FeUSe3 (Cmcm): theory against experiment

### Volume
| source | value | notes |
|---|---|---|
| r²SCAN | 21.99 Å³/atom | calculated |
| measured | 21.98 Å³/atom | 297 K, diffraction |